DFT results

trigonal GST147 | r2SCAN+rVV10 | calculated band gap: 0.33 eV; vs measured: GeSb4Te7 (amorphous): optical gap 0.5 eV (film, optical transmission)
cubic SbIr7 (space group Fm-3m, No. 225) | HSE06 | calculated band gap: 0.00 eV
cubic double perovskite Ba2BiTaO6 | N12-SX | calculated band gap: 3.91 eV; vs measured: Ba2BiTaO6 (R-3): band gap 3.2 eV (film, 40 nm, optical absorption)
monoclinic Pt8AgAu intermetallic (space group P2/m, No. 10) | MGGAC | calculated band gap: 0.00 eV
Zr4CuIn3 (space group P4/mmm), on the lattice of Zr4AuIn3 | r2SCAN+SOC | calculated band gap: 0.00 eV
monoclinic Sc4Se4TeS (space group C2/m, No. 12) | HSE06 | calculated band gap: 1.93 eV
orthorhombic MnFeCo2Ni4 intermetallic (space group Pmm2, No. 25), -4.5% biaxial strain in the (001) plane, other dimensions held | revTPSS | calculated band gap: 0.00 eV
Ca2ZnO3 (space group P-3m1) | GGA-PBEsol | calculated band gap: 3.07 eV
tetragonal lithium strontium niobium oxide Li2SrNb2O7 (space group I4/mmm, No. 139), +1% biaxial strain in the (001) plane | HSE06 | calculated band gap: 2.99 eV
trigonal barium tin telluride BaSn2Te3 (space group P-3m1, No. 164), -1.2% uniaxial strain along [0001] | GLLB-SC | calculated band gap: 1.12 eV
rhombohedral magnesium mercury zinc sulfide Mg2Hg3Zn2S7 (space group R3m, No. 160) | HSE06 | calculated band gap: 1.50 eV
W2Ta3Ni (space group P4/mmm), +4.5% shear strain between [001] and [100] | HSE06 | calculated band gap: 0.00 eV
hexagonal aluminium diboride (space group P6/mmm, No. 191), +2% uniaxial strain along [1-100], other dimensions held | HSE12 | calculated band gap: 0.00 eV
orthorhombic Pt5Zn3 intermetallic (space group Cmmm, No. 65) | r²SCAN | calculated band gap: 0.00 eV
orthorhombic tricarbon disulfide (space group Cmce, No. 64), +3% shear strain between [100] and [010] | GAM | calculated band gap: 2.15 eV
hexagonal VW3S2Se6 (space group P-6m2, No. 187) | rev-vdW-DF2 | calculated band gap: 0.00 eV
triclinic cadmium mercury oxide Cd3Hg5O8 (space group P1, No. 1), at 2 GPa | GW (G0W0 from r2SCAN) | calculated band gap: 1.46 eV
Ca2NiN2 (space group C2/m), +0.5% uniaxial strain along [010] | HSE06 (remark: doubtful) | calculated band gap: 0.67 eV
triclinic C20H20S2 (space group P-1, No. 2), at 2 GPa | evGW0@r2SCAN | calculated band gap: 4.41 eV
C5H5Cl3Zr (space group P21/m), at 1.5 GPa | r2SCAN+D3(BJ)+SOC | calculated band gap: 3.54 eV
tetragonal CuBS2 (space group I-42d, No. 122), +3.38% shear strain between [110] and [001] | HSE06 | calculated band gap: 2.75 eV; vs measured: unstrained CuBS2 (I-42d): band gap 3.61 eV (powder, UV-Vis diffuse reflectance)
trigonal titanium cobalt palladium silicide Ti2CoPd2Si4 (space group P-3m1, No. 164), +0.8% uniaxial strain along [11-20] | v2-sregTM | calculated band gap: 0.00 eV
MgCdBe2S4 (space group P3m1) | WC | calculated band gap: 2.06 eV
Ni4Sn3Sb (space group C2/m) | optPBE-vdW | calculated band gap: 0.00 eV
monoclinic NiOF3 (space group C2/m, No. 12), -2.4% uniaxial strain along [010], other dimensions held | PBEsol+DMFT | calculated band gap: 1.47 eV
rhombohedral VS2H (space group R3m, No. 160), +1% uniaxial strain along [1-100] | HSE06+D3 | calculated band gap: 1.69 eV
orthorhombic CrFCl2 (space group Immm, No. 71) | DD-r2SCANH | calculated band gap: 4.27 eV
MgScIr4 (space group F-43m), on the lattice of MgYIr4 | HSE12s | calculated band gap: 0.00 eV
rhombohedral Ga3In4As4Sb3 (space group R3m, No. 160), +2% biaxial strain in the (0001) plane | GGA-PBEsol | calculated band gap: 0.00 eV
rhombohedral tungsten gallium carbide W2GaC (space group R3m, No. 160) | SOGGA11 | calculated band gap: 0.00 eV
tetragonal Fe3GeO4 (space group I-42m, No. 121), on the lattice of Cu3GeO4 | HSE06 | calculated band gap: 0.00 eV
monoclinic C16H11BrO (space group P21/c, No. 14), at 0.5 GPa | HSE06+D3 | calculated band gap: 2.66 eV